Computed values

r²SCAN+DMFT at 600 K run on MnSO₇Se (space group P3̄), double counting: following, kelvin: 600 finished: magnetic-ion character at the poorer band edge in DMFT, set to 0 if gapless or if a wide band determines the gap = 20 %
DFT-r2SCAN run on TbCu2Si2 (space group I4/mmm), (114) surface finished: work function = 4.01 eV
HSE06, of the electrons alone, at long wavelengths run on Sr3Ga3TaSi2O14 (space group P321) finished: birefringence Δn = 0.049, optical refractive index = 1.759
DFT-r2SCAN run on ReIr4 (space group I4/m), (231) surface finished: specific surface energy = 3.01 J m⁻²
r²SCAN+U run on NbCuO₃ (space group C2/m), (110) surface plane finished: specific surface energy = 0.63 J m⁻²
DFT-r2SCAN run on LuBaHO₂ (space group P4/mmm) finished: ΔH_f = -2.64 eV atom⁻¹
DFT-r2SCAN run on Pd₂Ta (space group Immm) finished: average surface energy of the equilibrium crystal shape = 2.22 J m⁻², dominant facet family's share of the equilibrium crystal shape (ECS) area = 30 %, equilibrium crystal shape (ECS) flatness = 1.04, Wulff shape elongation = 1.04, Wulff shape sphericity Ψ = 0.95, energy of formation for a particle 5 nanometres in size = -0.182 eV atom⁻¹
DFT-r2SCAN run on Ru₄Pb₃CaO₁₄ (space group R3̄m) finished: ΔH_f = -1.40 eV atom⁻¹
r²SCAN+rVV10 run on CsCdHfPSe2 (space group Cmcm) finished: bulk modulus B_0 = 36 GPa
r²SCAN+rVV10 run on AgCsTe (space group R3̄), (011̄2) surface plane (remark: perhaps lowered by a distortion) finished: specific surface energy = 0.27 J m⁻²
DFT-r2SCAN run on TiSi₃₉C₄₀ (space group Pm), (010) surface plane (remark: on the TiSi3C4 side of (010), C next to Ti, H to C and Ti) finished: r2SCAN CH₄(g) dissociative chemisorption barrier = 0.46 eV, r²SCAN barrier height ΔE‡ for dissociating adsorbed CH₄ = 0.83 eV, r2SCAN transition-state energy for CH₄ dissociation = 0.46 eV
DFT-r2SCAN run on CsBaCaH3S (space group P4/nmm) finished: density ρ = 3.26 g cm⁻³, energy relative to the most stable decomposition products = 183 meV atom⁻¹, E_coh = 2.99 eV atom⁻¹
an estimate of Eu²⁺'s light (r²SCAN+U ΔSCF and a learned potential's force constants, scaled to measurement) run on Sr-åkermanite (strontium magnesium disilicate) finished: estimated energy of the Eu(II) 5d → 4f emission transition = 2.50 eV
DFT-HSE06 run on Pt₃Hf₃Sb₄ (space group I4̄3d) finished: calculated direct gap E_g^dir = 1.49 eV
DFT-r2SCAN run on pyrite-type palladium(II) fluoride, (210) surface plane finished: specific surface energy = 0.84 J m⁻²
r²SCAN+rVV10 run on Ge₂As₂S₅ (space group P3̄m1) finished: density ρ = 4.22 g cm⁻³, energy relative to the most stable decomposition products = 184 meV atom⁻¹, E_coh = 3.41 eV atom⁻¹